First-principles data

At the HSE06+D3(BJ) level, a neutral sulfur vacancy (V_S) (site 2 of 3) in trigonal Ga7AlSe5S3 (space group P3m1) (48-atom simulation cell) shows a theoretical widest band gap in the vicinity of the Fermi level of 0.938 eV and a theoretical E_LUMO − E_HOMO of 0.938 eV.
At the mBEEF level, MgC2 (space group P42/mnm) shows a theoretical widest band gap in the vicinity of the Fermi level of 3.125 eV and a theoretical E_LUMO − E_HOMO of 3.125 eV.
At the B1WC level, a substitutional yttrium impurity at the calcium site (Y_Ca) in anhydrite III (CaSO4) (space group P6422) (1 out of 6) shows a theoretical widest band gap in the vicinity of the Fermi level of 6.380 eV, a theoretical E_LUMO − E_HOMO of 0.842 eV, a total spin moment ms of the cell of 1 μB and a maximum atom-resolved spin moment of 0.563 μB.
At the HISS level, scheelite-type LuVO4 shows a theoretical widest band gap in the vicinity of the Fermi level of 5.168 eV and a theoretical E_LUMO − E_HOMO of 5.168 eV. Experiment gives LuVO4 (I41/amd) a band gap of 3.79 eV (normal-incidence reflectance maximum).
According to r2SCAN, V substituting for Pt (site 3 of 3) in a sheet of Pt2S3Se (1 in 12) has a theoretical widest band gap in the vicinity of the Fermi level of 0.659 eV and a theoretical E_LUMO − E_HOMO of 0.659 eV.
At the HSE06 level, a substitutional silicon impurity at the arsenic site (Si_As) (site 1 of 3) in trigonal B6PAs3Sb2 (space group P3m1) (1 out of 12) shows a theoretical widest band gap in the vicinity of the Fermi level of 0.989 eV and a theoretical E_LUMO − E_HOMO of 0.000 eV.
At the M06-SX level, Nb substituting for Cd in zinc-blende CdTe (space group F-43m) (6.25% Nb) (remark: doubtful: the k-mesh, or the interpolation on it, may be too coarse) shows a theoretical widest band gap in the vicinity of the Fermi level of 1.183 eV, a total spin moment ms of the cell of 3 μB and a maximum atom-resolved spin moment of 1.590 μB. Experimentally, undoped CdTe (F-43m) has a band gap of 1.45 eV (bulk).
According to B1WC, a substitutional nickel impurity at the silicon site (Ni_Si) (site 2 of 2) in 4H-SiC (space group P63mc) (1 out of 16) has a theoretical widest band gap in the vicinity of the Fermi level of 0.774 eV and a theoretical E_LUMO − E_HOMO of 0.000 eV. Experimentally, undoped SiC (4H, P63mc) has a band gap of 3.23 eV (300 K).
According to PBEsol, a substitutional silicon impurity at the arsenic site (Si_As) in orthorhombic InGa5P4As2 (space group C222) (1 out of 4) has a theoretical widest band gap in the vicinity of the Fermi level of 0.796 eV and a theoretical E_LUMO − E_HOMO of 0.000 eV.
At the HSE06+D3(BJ) level, neutral selenium on the sulfur site (Se_S) (site 2 of 2) in trigonal Hf3ZrS2Se6 (space group P3m1) (36-atom simulation cell) shows a theoretical widest band gap in the vicinity of the Fermi level of 0.976 eV and a theoretical E_LUMO − E_HOMO of 0.976 eV.
At the HISS level, KMoPO5Cl (space group P4/nmm) (remark: doubtful) shows a theoretical widest band gap in the vicinity of the Fermi level of 3.653 eV.
At the HSE06 level, C substituting for N (next to 3 Ga and 1 In) in In4Ga3AlN8 (space group Cmm2) (1 in 16) shows a theoretical widest band gap in the vicinity of the Fermi level of 0.972 eV and a theoretical E_LUMO − E_HOMO of 0.000 eV.